First-principles data

optB88-vdW run on HfTiMoPd (#99) finished: DOS near EF (about ±0.2 eV) = 0.664 states/eV per atom, Fermi velocity averaged over the Fermi surface = 3.608 10⁵ m/s
LDA run on ordered GeS₁.₅Te₀.₅, 2D sheet, under an in-plane biaxial strain of -1.6% finished: DOS near EF (about ±0.2 eV) = 0.259 states/eV per atom
r²SCAN+D3(BJ) run on Cu₂SnGeO₆ (#25) finished: DOS near EF (about ±0.2 eV) = 0.452 states/eV per atom
GGA-PBEsol run on Nb5Ag (Cmmm), +1.6% uniaxial strain along [001], other dimensions held finished: DOS near EF (about ±0.2 eV) = 0.948 states/eV per atom, total energy per atom referenced to zero strain = 3.346 meV per atom, uniaxial normal stress (compression negative) = 3.936 GPa
GGA-PBEsol run on D03 Fe₃Ge, under biaxial strain of +1% in the (110) plane finished: DOS near EF (about ±0.2 eV) = 0.771 states/eV per atom, Fermi velocity averaged over the Fermi surface = 2.756 10⁵ m/s, spin polarization around the Fermi energy = -22.32 %, max. atomic spin moment ms = 2.533 μB, average in-plane stress (tensile positive) = 3.866 GPa; vs experimental value: unstrained Fe3Ge (Pm-3m): ordered moment = 2.2 μB (for Fe, magnetization and Mossbauer spectroscopy)
AM05 run on Zr₃In₂ (#166), at 2 GPa finished: DOS near EF (about ±0.2 eV) = 0.991 states/eV per atom
optB88-vdW run on Nb₃WMo₃ (#42), under uniaxial strain of -2.25% in the [010] direction finished: DOS near EF (about ±0.2 eV) = 0.614 states/eV per atom
rSCAN run on WTaSe4 (Cmm2) finished: DOS near EF (about ±0.2 eV) = 0.438 states/eV per atom
HSE03 run on MgZrPd₂ (#123) finished: DOS near EF (about ±0.2 eV) = 0.499 states/eV per atom, Fermi velocity averaged over the Fermi surface = 5.628 10⁵ m/s, energy difference ΔE with respect to the Fm3̄m phase = 29.84 meV per atom
optB88-vdW run on Rh₃Pb₂S₂ (#166), under biaxial strain of +0.8% in the (0001) plane finished: DOS near EF (about ±0.2 eV) = 0.548 states/eV per atom, total energy per atom referenced to zero strain = 1.710 meV per atom, average in-plane stress (tensile positive) = 1.248 GPa
AM05 run on Ta₆IrRh (#200), constrained to the Mo₆IrRh lattice finished: DOS near EF (about ±0.2 eV) = 0.524 states/eV per atom
WC run on Sc₄PtZnAlGa (#160) finished: DOS near EF (about ±0.2 eV) = 0.560 states/eV per atom